Calculated properties

When In (I4/mmm) is measured, the volume is 26.02 Å³/atom (diffraction). PBEsol gives cubic In in No. 221 a mean atomic volume of 27 Å³ per atom.

EAM (force field) gives fcc Au ((001)-plane biaxial strain: -2.25%, cell clamped out of plane) an E<sub>strained</sub> − E<sub>unstrained</sub> of 19.74 meV/atom and an average of the two in-plane principal stresses (tension taken as positive) of -8.782 GPa.

MACE-MPA-0 (machine-learned potential) predicts that tetragonal Al<sub>2</sub>GaMn<sub>2</sub>Ge in No. 99 has a bulk modulus of 95 GPa.

MACE-MPA-0 (machine-learned potential) gives monoclinic Ni<sub>2</sub>GeSi in No. 4 a mean atomic volume of 12 Å³ per atom.

In the lab, WS2 (P63/mmc) shows a band gap of 1.38 eV. r²SCAN+rVV10 predicts that 2H-WS2 in P63/mmc has a calculated E<sub>g</sub> of 1.1 eV.

LDA predicts that monoclinic Y<sub>2</sub>LiNaSe<sub>4</sub> in No. 8 has a mean atomic volume of 23 Å³ per atom.

Measurements on SiO2 (P42/mnm) find a highest zone-centre phonon of 966.2 cm⁻¹ (Raman). Vashishta (force field) predicts that beta-quartz SiO<sub>2</sub> (remark: without LO-TO splitting) has a maximum zone-center phonon frequency (no LO-TO splitting) of 592 cm^-1.

PET-MAD-S 1.6 (machine-learned potential) predicts that tetragonal Bi<sub>2</sub>AlTl in No. 123 (remark: without LO-TO splitting) has a maximum zone-center phonon frequency (no LO-TO splitting) of 178 cm^-1.

Experimentally, SnPbS2 (Pnma) has an optical gap of 1.05 eV. LAK predicts that orthorhombic SnPbS<sub>2</sub> in No. 25 has a calculated E<sub>g</sub> of 0.0 eV.

PBE gives tetragonal GeCuPF in No. 123 (cell parameters taken from SnCuPF) a bulk modulus of 32 GPa.

rSCAN predicts that trigonal MgCdSe<sub>2</sub> in No. 156 (remark: doubtful: it includes the strain energy of another functional's geometry) has a formation energy per atom of -1.1 eV/atom.

PBE predicts that delta-MoN in P63mc (+1.5% uniaxial strain along [0001]) has a strain averaged over the two transverse directions of -0.438 %.

PET-MAD-S 1.6 (machine-learned potential) gives rhombohedral ScCuTe<sub>2</sub> in No. 166 an elastic stiffness constant C<sub>11</sub> of 88.28 GPa, an elastic stiffness constant C<sub>12</sub> of 58.52 GPa, an elastic stiffness constant C<sub>13</sub> of 40.45 GPa, an elastic stiffness constant C<sub>33</sub> of 96.33 GPa and an elastic stiffness constant C<sub>44</sub> of -9.03 GPa.

When unstrained Mn3O4 (hausmannite, I41/amd) is measured, the ordered moment is 3.05 μB (for Mn, 29 K, octahedral B site). PBE gives tetragonal spinel Mn<sub>3</sub>O<sub>4</sub> (uniaxial strain ε = -1.5% along [001]) (remark: not the ground state) a maximum site-projected spin moment of 4.337 Bohr magnetons, an E<sub>strained</sub> − E<sub>unstrained</sub> of 0.809 meV/atom and a uniaxial stress (tension positive) of -1.311 GPa.

PW91 gives SiGe in Imm2 (-1.6% uniaxial strain along [100]) (remark: doubtful) a m<sub>e</sub>* of 0.25 m_e.

PBE gives hexagonal ZrTa<sub>6</sub>SiC<sub>4</sub> in No. 187 (cell parameters taken from Ta<sub>6</sub>AlSiC<sub>4</sub>) a density of states within about 0.4 eV of the Fermi energy of 0.516 states/eV per atom.